Formula; Symmetry; Case; measured; Method; Remark; Result
AlGaNP; Pmc2_1, No. 26; -; -; PBEsol; -; elastic Debye temperature 550.9 K
SnNaS2; R-3m, No. 166; -; -; PBEsol; -; formation energy -0.75 eV per atom
SnPb4S4Se; R3m, No. 160; -; -; HSE06; -; calculated band gap 0.58 eV
TiCaLi2O4; I-42m, No. 121; -; -; PBEsol; -; elastic Debye temperature 487.1 K
CdNaAs; P-6m2, No. 187; -; CdNaAs (Pnma): volume = 22.71 Å³/atom (diffraction); SCAN; -; volume 26.0 Å³ per atom
La2CuGeAl6; P4mm, No. 99; -; -; PBEsol; -; "lowest optical phonon at the zone centre (negative if imaginary) 70.61 cm⁻¹; resistivity from phonons at 300 K (in the basal plane) 33.02 μΩ cm; resistivity from phonons at 300 K (along c) 23.11 μΩ cm; electron-phonon coupling constant λ 0.312; electrons' mean free path at 300 K 7.678 nm"
SiTeS; Ima2, No. 46; -; -; PET-OMat-S+D3(BJ) (machine-learned potential); doubtful: the cell and its end members may not have kept one structure; energy of mixing from SiS2 and SiTe2 in the Ibam structure 40.00 meV/atom
Fe2ZrSi2; I4/mmm, No. 139; -; -; PBEsol; -; lowest optical phonon at the zone centre (negative if imaginary) 161.7 cm⁻¹
Y2H2SeS3; Pm, No. 6; +1.5% uniaxial strain along [010]; -; rVV10; without LO-TO splitting; highest zone-center phonon frequency 2537 cm⁻¹
SnGe; Cmc21; -; -; TM; doubtful: it includes the strain energy of another functional's geometry; formation energy 0.27 eV per atom
NbSiAs; P4/nmm, No. 129; -3% biaxial strain in the (110) plane; unstrained NbSiAs (P4/nmm): volume = 16.04 Å³/atom (diffraction); SG4; -; volume 15.0 Å³ per atom
Ti3C2N; I4/mmm, No. 139; -; -; PBEsol; -; bulk modulus 279 GPa
PbAt2; P6_3mc, No. 186; +2.4% uniaxial strain along [11-20], other dimensions held; -; CAM-B3LYP; -; calculated smallest direct gap 4.589 eV
Pd4GeSi; P4mm; -; -; vdW-DF3-opt2; -; volume 15.1 Å³ per atom
Be2PN3; Cmc21; -; -; M11-L; -; calculated band gap 5.39 eV
WSrCa2O6; C2/m, No. 12; -; -; r2SCAN; doubtful; hole mass (harmonic mean over directions) 2.908 m_e
Sn3Ge4C; P3m1, No. 156; -; -; HISS; -; density of states within about 0.2 eV of the Fermi level 0.073 states/eV per atom
CdMg2I6; C2/m, No. 12; -; -; PET-OMat-S+D3(BJ) (machine-learned potential); -; lowest optical phonon at the zone centre (negative if imaginary) 35.61 cm⁻¹
Tl2GeClBr3; Immm, No. 71; -; -; PBEsol; without LO-TO splitting; highest zone-center phonon frequency 129 cm⁻¹
PdPtAuTa; I-4m2, No. 119; -; -; r²SCAN+SOC; -; volume 15.9 Å³ per atom
wurtzite boron monophosphide; P6_3mc, No. 186; -3.6% uniaxial strain along [0001]; unstrained BP (zinc blende, F-43m): highest zone-centre phonon = 794 cm⁻¹ (300 K, Raman scattering); SOGGA11; without LO-TO splitting; highest zone-center phonon frequency 845 cm⁻¹
GaCuY2; Fm-3m, No. 225; -; -; OFR2; -; "density of states within about 0.2 eV of the Fermi level 0.690 states/eV per atom; mean Fermi velocity 2.790 10⁵ m/s"
YCoNiB2; I-4m2; -; -; PBEsol; -; formation energy -0.57 eV per atom
tetragonal scheelite BiVO4; I41/a; +2% uniaxial strain along [001], other dimensions held; -; evGW0@r²SCAN; -; calculated band gap 3.88 eV
Cu3Co4Ge2; P-3m1; -; -; PBEsol+SOC; -; "density of states within about 0.2 eV of the Fermi level 0.811 states/eV per atom; largest spin moment on one atom 0.781 μB; largest orbital moment on one atom, in size 0.032 μB"
TiSrBaSe4; P2_1/m, No. 11; -; -; PBEsol; -; volume 29.0 Å³ per atom
In4TeSe2S; Cm, No. 8; -4.5% biaxial strain in the (100) plane; -; vdW-DF3-opt1; -; calculated band gap 0.75 eV
PtW2; I4/mcm, No. 140; -; -; revTPSS; -; density of states within about 0.2 eV of the Fermi level 0.625 states/eV per atom
LiCsS; P-6m2, No. 187; -; -; RPA@r²SCAN; doubtful: it includes the strain energy of another functional's geometry; formation energy -1.41 eV per atom
C6N4 (TCNE); P2_1/c, No. 14; at 2 GPa; -; PET-OMat-S+D3(BJ) (machine-learned potential); -; volume 13.3 Å³ per atom
Al5PAsSb3; Imm2, No. 44; -; -; r²SCAN+D3(BJ); -; mean electron effective mass 0.40 electron masses
InAgZr; F-43m, No. 216; -; -; HSE06; doubtful: the gap is so narrow that the bands may be crossed or inverted; calculated band gap 0.12 eV